Computed values

DFT-HSE06 gives the (110) surface of Mg3ZnO4 [P4/mmm] (8.5 Å film) a computed band gap of 3.91 eV.
DFT-PBE predicts that a (111) film of Fe (about 8 Å thick, with Ru for the outermost Fe) has a computed band gap of 0.00 eV.
PBEsol+D3(BJ) predicts that the CuPt-type InGaP2(11-20) surface (6.0 Å thick) has a computed band gap of 0.45 eV. Measurements on bulk Ga0.5In0.5P (CuPt-ordered, R3m) find a band gap of 1.85 eV (298 K, ordered alloy, smallest gap observed).
DFT (LDA) gives the Y2O3(0001) surface [R-3c, no. 167] (10.0 Å thick) a computed band gap of 2.54 eV. As measured, bulk Y2O3 (cubic, Ia-3) has a band gap of 5.6 eV.
HSE06@PBE predicts that Ge2SnSiO8 [Immm, no. 71] has a computed band gap of 3.78 eV.
HSE03 predicts that Sn2TeSe [P4/mmm, no. 123] (remark: doubtful: the step to a band edge, which was taken from another method's bands, may not hold here) has a computed band gap of 0.00 eV.
GW (G₀W₀@PBE) predicts that SnSiC2 [P-4m2] has a computed band gap of 1.68 eV.
HSE06@PBE predicts that the Li2TaNbO6(11-20) surface [R-3, no. 148] (5.2 Å thick) (remark: doubtful: the cells may differ in a second way, such as a distortion that only some of them made, so their differences needn't come from the stated change) has a computed band gap of 5.60 eV.
revPBE predicts that PdAg2 [Immm, no. 71] has a computed band gap of 0.00 eV.
PBE+D3 gives the Mg3P2(111) surface [Pn-3m, no. 224] (13.9 Å thick) a computed band gap of 1.31 eV. In the lab, bulk Mg3P2 (Ia-3) shows a band gap of 1.6 eV (approximate value).
HSE06@PBE gives Na3LiC2O6 [Cm] a computed band gap of 5.62 eV.
PBE+D3(BJ) gives a 2D form of La2TeI2 [R-3m, no. 166] (1 layer thick) a computed band gap of 0.00 eV.
DFT-HSE06 gives a sheet of In2Sb2Te5Se a computed band gap of 0.87 eV.
AM05 gives TaNbN2 [P-6m2, no. 187] a computed band gap of 0.00 eV.
HSE06@PBE predicts that 2H-WS2 [P63/mmc, no. 194] has a computed band gap of 1.46 eV. Measurements on it find a band gap of 1.35 eV (indirect).
HSE06@PBE predicts that GaAlO3 [R3c, no. 161] has a computed band gap of 5.69 eV. Measurements on GaAlO3 (alloy, R-3c) find a band gap of 6.45 eV (film, XPS energy-loss onset).